Crystal & Symmetry & System & Theory & Remark & Result & measured \\
\hline
Mn-Pd-Ga compound MnPd$_2$Ga & #225 & - & r2SCAN meta-GGA & - & cell volume per atom 14.6 Å3/atom & - \\
BaB$_2$PbO$_6$ & #148 & +2% biaxial strain in the (10-10) plane & DFT (PBEsol) & - & lowest zone-centre optic mode frequency (negative when imaginary) 71.48 1/cm; mean electronic dielectric constant ε$_∞$ 3.992; static refractive index n(0) averaged over directions 1.998 & - \\
Sr-Au-Cd compound SrAu$_2$Cd & #166 & on the lattice of SrAu2In & r2SCAN meta-GGA & doubtful & Drude plasma energy ħω_p along the c axis 3.669 eV; ρ$_0$ × λ (∥ c) 30.19 10⁻¹⁶ Ω m² & - \\
ordered SrSe$_{0.8}$Te$_{0.2}$ & #71 & +2.4% uniaxial strain along [001] & optB88-vdW & - & calculated energy band gap 2.18 eV & - \\
GaAl3N3As & Pm & - & HSE06 hybrid DFT & - & density of states N(E) averaged over approximately E$_F$ ± 0.2 eV 0.057 states/eV per atom & - \\
ordered Cd$_{0.25}$Zn$_{0.75}$Se$_{0.75}$Te$_{0.25}$ & #160 & - & mBEEF & doubtful: it includes the strain energy of another functional's geometry & formation energy -0.65 eV atom⁻¹ & - \\
ordered Mg$_{0.25}$Cd$_{0.5}$Zn$_{0.25}$Se & #160 & - & MACE-MPA-0 (machine-learned potential) & without LO-TO splitting & top zone-centre optical mode 292 1/cm & - \\
ordered MgP$_{0.5}$As$_{1.5}$ & #36 & - & r2SCAN meta-GGA & - & directionally averaged hole effective mass (harmonic mean) 0.247 m0 & - \\
indium niobate (InNbO$_4$) & #216 & - & r²SCAN+D3(BJ) & - & cell volume per atom 29.3 Å3/atom & InNbO4 (P2/c): volume = 11.96 Å³/atom (diffraction) \\
Pb2Cd2SeSTe2 & Pm & - & PET-MAD-S 1.6 (machine-learned potential) & - & formation energy -0.56 eV atom⁻¹ & - \\
Ag2MnInO4 & C2/m & - & HSE06 hybrid DFT & - & cell volume per atom 13.6 Å3/atom & - \\
Hf-Zn-In compound Hf$_3$Zn$_2$In & #123 & +0.5% uniaxial strain along [001] & r2SCAN meta-GGA & - & lattice parameter along the a axis 3.033 Å; c-axis length 12.35 Å; crystallographic density D$_x$ 11.42 g/cc; average nearest-neighbor distance 2.893 Å; min. In–1NN distance 3.033 Å; maximum first-shell bond length around indium 3.178 Å & - \\
antiperovskite Sr$_3$NSb & #221 & - & r2SCAN meta-GGA & - & Voigt–Reuss–Hill shear modulus 41.43 GPa; VRH-averaged elastic modulus E 97.48 GPa; c$_{11}$ 109.2 GPa; c$_{12}$ 20.69 GPa; c$_{44}$ 39.65 GPa; Hill-averaged Poisson ratio 0.176 & - \\
Cs$_2$MgC$_2$O$_6$ & #166 & - & PET-OMAD-S+D3(BJ) (machine-learned potential) & doubtful: it relaxed to a cell whose proportions differ from the given one's by over 8% & lowest zone-centre optic mode frequency (negative when imaginary) 67.72 1/cm & - \\
Sn$_2$F$_3$Cl & #63 & - & r²SCAN+SOC & - & formation energy -2.07 eV atom⁻¹ & - \\
ZrTiSe2Te2 & P3m1 & - & rVV10 & - & c$_{33}$ 39.52 GPa; c$_{44}$ 11.47 GPa; Hill-averaged Poisson ratio 0.256 & - \\